{"formula": "MgLi2In", "sg": "Fm-3m, #225", "xc": "GGA-PBEsol", "density of states within about 0.2 eV of the Fermi level [states/eV per atom]": 0.300, "mean Fermi velocity [10⁵ m/s]": 10.12, "shear modulus (Hill average) [GPa]": 23.48, "Young's modulus (Hill average) [GPa]": 57.01, "elastic constant C11 [GPa]": 45.00, "elastic constant C12 [GPa]": 27.34}
{"formula": "sudburyite (PdSb)", "sg": "P63/mmc", "xc": "MACE-MPA-0 (machine-learned potential)", "shear modulus (Hill average) [GPa]": 27.84, "Young's modulus (Hill average) [GPa]": 76.46, "elastic constant C11 [GPa]": 134.1, "elastic constant C12 [GPa]": 98.95, "elastic constant C13 [GPa]": 70.71, "elastic constant C33 [GPa]": 156.0}
{"formula": "layered LCO", "case": "+1.5% equibiaxial strain in (0001)", "xc": "PET-OMAD-S (machine-learned potential)", "volume [Å³ per atom]": 8.1, "experiment": "unstrained LiCoO2 (R-3m): volume 8.04 Å³/atom (298 K, diffraction)"}
{"formula": "HfZr2N3", "sg": "I4/mmm, #139", "xc": "r²SCAN", "resistivity times mean free path, ρλ (in the basal plane) [10⁻¹⁶ Ω m²]": 7.242, "resistivity times mean free path, ρλ (along c) [10⁻¹⁶ Ω m²]": 14.40, "Poisson's ratio (Hill average)": 0.252, "longitudinal speed of sound in a polycrystal [km/s]": 7.140, "transverse speed of sound in a polycrystal [km/s]": 4.112, "elastic Debye temperature [K]": 595.3}
{"formula": "K3OI", "sg": "Pm-3m", "xc": "GW (G0W0 from PBEsol)", "calculated smallest direct gap [eV]": 2.318}
{"formula": "α-Zr2N2S", "case": "+1% equibiaxial strain in (0001)", "xc": "mBJ", "electron effective mass [electron masses]": 0.47}
{"formula": "NbP", "sg": "P-6m2", "xc": "r²SCAN", "resistivity times mean free path, ρλ (in the basal plane) [10⁻¹⁶ Ω m²]": 54.90, "resistivity times mean free path, ρλ (along c) [10⁻¹⁶ Ω m²]": 32.57}
{"formula": "3C-silicon carbide", "case": "+1% equibiaxial strain in (110)", "xc": "SevenNet-l3i5 (machine-learned potential)", "energy relative to the unstrained cell [meV/atom]": 2.895, "mean in-plane stress, positive in tension [GPa]": 4.370}
{"formula": "ε-TiH2", "sg": "I4/mmm", "xc": "DFT-LDA", "remark": "doubtful", "mean Fermi velocity [10⁵ m/s]": 2.314}
{"formula": "Ir3Ni", "sg": "P-6m2, #187", "xc": "GGA-PBEsol", "elastic constant C13 [GPa]": 227.0, "elastic constant C33 [GPa]": 550.4, "elastic constant C44 [GPa]": 92.06, "Poisson's ratio (Hill average)": 0.326, "longitudinal speed of sound in a polycrystal [km/s]": 5.147, "transverse speed of sound in a polycrystal [km/s]": 2.617}
{"formula": "HfSiC2", "sg": "P-4m2, #115", "case": "-3% [100] uniaxial strain, lateral dimensions fixed", "xc": "DFT-LDA", "energy relative to the unstrained cell [meV/atom]": 12.89, "uniaxial stress, positive in tension [GPa]": -11.17}
{"formula": "Ti3AlC", "sg": "Pm-3m", "case": "-1.5% biaxial strain in the (001) plane", "xc": "GGA-PBEsol", "calculated band gap [eV]": 0.00}